Calculated properties

skippenite (Bi2Se2Te) (R-3m), +3.6% uniaxial strain along [0001] / HSE06+D3 / computed minimum vertical band gap 1.586 eV / median of the optical transition energies 3.097 eV / E_strained − E_unstrained 2.434 meV/atom / stress along the uniaxial loading direction (positive for tension) 0.601 GPa; vs experimental value: unstrained Bi2Se2Te (alloy, R-3m): band gap = 0.25 eV (ARPES at 10-80 K)
BaLa4Y4 (I4/mmm), on the lattice of BaEu4Y4 / SevenNet-0 (machine-learned potential) / elastic stiffness c44 5.30 GPa / Poisson's ratio (Voigt–Reuss–Hill average) 0.397 / polycrystalline longitudinal sound velocity 2.529 km s⁻¹ / transverse elastic wave velocity in the polycrystal 1.047 km s⁻¹ / θD^el 104.2 K
SnCdCu₂S₃Se (Cc) / HSE06 hybrid DFT (remark: doubtful: it includes the strain energy of another functional's geometry) / formation enthalpy -0.4 eV per atom
GaHf₄GeC₂ (P6̄m2) / PET-MAD-S 1.6 (machine-learned potential) / shear modulus (VRH average) 101.0 GPa / VRH Young's modulus 246.6 GPa / elastic stiffness c11 267.3 GPa / elastic stiffness c12 70.79 GPa / elastic stiffness c13 96.75 GPa / elastic stiffness c33 263.2 GPa
Sc₅Ge₃ (P6₃/mcm), +1.5% biaxial strain in the (0001) plane / r2SCAN meta-GGA / a-axis lattice constant 8.055 Å / unit cell dimension c 5.862 Å / crystal density 4.463 g cm⁻³ / mean nearest-neighbour distance 2.788 Å / minimum first-shell distance around Ge 2.755 Å / largest Ge–ligand distance in the first coordination shell 3.414 Å; vs experimental value: unstrained Sc5Ge3 (hexagonal, P63/mcm): a = 7.94, c = 5.88 Å
C5N4 (R3c), +3% biaxial strain in the (11-20) plane, other dimensions held / HSE06+D3 / mean nearest-neighbour distance 1.185 Å / minimum first-shell distance around N 1.148 Å / largest N–ligand distance in the first coordination shell 1.148 Å
Zn₄AuAgZr₂ (Amm2) / MACE-MPA-0 (machine-learned potential) / formation enthalpy -0.3 eV per atom
Rh2CoPb (I4/mmm) / GGA-PBEsol / a-axis lattice constant 4.039 Å / unit cell dimension c 7.309 Å / crystal density 13.14 g cm⁻³ / mean nearest-neighbour distance 2.724 Å / minimum first-shell distance around Pb 2.724 Å / largest Pb–ligand distance in the first coordination shell 2.856 Å
YCaPTe (R3m) / SG4 (remark: without LO-TO splitting) / highest optical phonon frequency at Γ 254 1/cm
PbMgKCs (Amm2) / r2SCAN-L / cell volume per atom 44 Å³ per atom
BiS₂ (C2/m), -0.8% uniaxial strain along [001] / rev-vdW-DF2 / computed bandgap 0.9 eV; vs experimental value: unstrained BiS2 (C2/m): optical gap = 1.1 eV (at an unstated temperature, by UV-Vis-NIR spectroscopy)
C5Cl3MnO5Sn (P21/c), +2% biaxial strain in the (001) plane / HSEsol / CBM effective mass 1.71 m₀
Zr₄S₂Se₅Te (P3m1) / rev-vdW-DF2 / cell volume per atom 25 Å³ per atom
Hg3Zn4Te7 (R3m), -3% biaxial strain in the (0001) plane / BEEF-vdW / computed bandgap 0.0 eV
InFe₂Hf₂ (P4/mbm) / r2SCAN meta-GGA (remark: doubtful) / cell volume per atom 17 Å³ per atom
full-Heusler Fe₂TiSi / r2SCAN meta-GGA / formation enthalpy -0.5 eV per atom